We ran r2SCAN+rVV10 on potassium molybdenum arsenide (K2Mo3As3) (P-6m2) and found that its formation enthalpy is -0.42 eV per atom. We ran DFT-r2SCAN on the K-Pt compound K4Pt3 (R-3m) and found that its high-frequency relative permittivity is 7.47. We ran r2SCAN+rVV10 on niobium rhenium oxide (NbReO6) (P1) and found that its formation enthalpy is -2.20 eV per atom. We ran DFT-HSE06 on Ba3AsN (P6_3/mmc) and found that its atomic volume is 30.6 Å^3/atom. When niobium cobalt boride (NbCoB2) (Pnma) is calculated with DFT-r2SCAN, the crystallographic density Dx is 7.59 g cm⁻³, the E_coh per atom is 6.49 eV per atom and the density of states at the Fermi energy is 0.363 per eV per atom. When ZnFe7O8 (P2/c) is calculated with r2SCAN+U, the net magnetization is 0.25 μB per atom. We ran DFT-r2SCAN on the Ca-In compound CaIn8 (I4/mmm) and found that its net magnetization is 0.00 μB per atom. When HfSiTe4 (Cmc2_1) is calculated with HSE06+D3, the net magnetization is 0.00 μB per atom. We ran r2SCAN+rVV10 on BaAlGeF (P3m1) and found that its formation enthalpy is -1.81 eV per atom. When low-pressure Mg3BN3 is calculated with DFT-r2SCAN, the static relative permittivity is 8.7. We ran r2SCAN+rVV10 on B1 TaC and found that its atomic volume is 11.1 Å^3/atom. In the lab, it shows a volume of 11.04 Å³/atom (diffraction). We ran DFT-r2SCAN on MoTe2O7 (P2_1/c) and found that its static relative permittivity is 16.1.